First-principles data

- TaSi3C4 in Amm2: PBEsol DOS within ~0.2 eV of E$_F$ 0.261 states/eV per atom, Hill shear modulus 112.4 GPa, E$_{Hill}$ 285.6 GPa, Poisson's ratio ν$_H$ in the Hill approximation 0.271, v$_L$ (polycrystal) 7.896 km s⁻¹, polycrystalline shear wave velocity 4.426 km s⁻¹
- Al$_3$N$_2$As in No. 119, under biaxial strain of +1.5% in the (001) plane, other dimensions fixed: PBEsol DOS within ~0.2 eV of E$_F$ 0.086 states/eV per atom, strain-induced change in total energy 5.462 meV/atom, average in-plane stress (tensile positive) 4.232 GPa
- A15 V$_3$Au in No. 223, -0.75% isotropic strain within the (111) plane: LAK DOS within ~0.2 eV of E$_F$ 1.439 states/eV per atom
- V7Cu in I4/mmm: PBEsol DOS within ~0.2 eV of E$_F$ 1.179 states/eV per atom, Hill shear modulus 53.32 GPa, E$_{Hill}$ 146.6 GPa, second-order elastic constant C$_{11}$ 274.4 GPa, second-order elastic constant C$_{12}$ 156.8 GPa, second-order elastic constant C$_{13}$ 154.3 GPa
- ZrRhAl in No. 189: OFR2 DOS within ~0.2 eV of E$_F$ 0.601 states/eV per atom
- LaNi2GeSb in P4/nmm: PBEsol DOS within ~0.2 eV of E$_F$ 0.477 states/eV per atom
- BaZnPb$_2$ in No. 139, uniaxial [110] strain of +1.5%, laterally clamped: SOGGA11 DOS within ~0.2 eV of E$_F$ 0.497 states/eV per atom, strain-induced change in total energy 0.237 meV/atom, tension-positive uniaxial stress 0.714 GPa
- TaWCoAl$_6$ in No. 3: vdW-DF2 DOS within ~0.2 eV of E$_F$ 0.492 states/eV per atom
- Ni$_2$CuAl$_3$ in No. 156: r2SCAN+rVV10 DOS within ~0.2 eV of E$_F$ 0.422 states/eV per atom
- NaCa$_2$Ga$_4$ in No. 71, at the lattice parameters of SrCa$_2$Ga$_4$: PBEsol DOS within ~0.2 eV of E$_F$ 0.566 states/eV per atom
- Co2Pd3Mn4 in C2/m: PBEsol DOS within ~0.2 eV of E$_F$ 1.160 states/eV per atom, spin polarisation near the Fermi level 40.84 %, maximum local spin moment 3.305 μB
- Fe$_4$Ni$_5$ in No. 87, under 5 GPa pressure: r2SCAN DOS within ~0.2 eV of E$_F$ 0.809 states/eV per atom, spin polarisation near the Fermi level -63.36 %, maximum local spin moment 2.897 μB
- Sc2Ti2CdSb in I4mm: LDA DOS within ~0.2 eV of E$_F$ 1.745 states/eV per atom, maximum local spin moment 0.000 μB
- AlB2-type MnB$_2$ in No. 191: HSE06 (remark: not the ground state) DOS within ~0.2 eV of E$_F$ 0.284 states/eV per atom, spin polarisation near the Fermi level 46.94 %, maximum local spin moment 3.464 μB; vs expt.: ordered moment 2.6 μB (powder, for Mn, neutron diffraction)
- PtNiGeSi in No. 6: SCAN DOS within ~0.2 eV of E$_F$ 0.259 states/eV per atom
- VNi$_5$ in No. 12: HSE06 DOS within ~0.2 eV of E$_F$ 0.512 states/eV per atom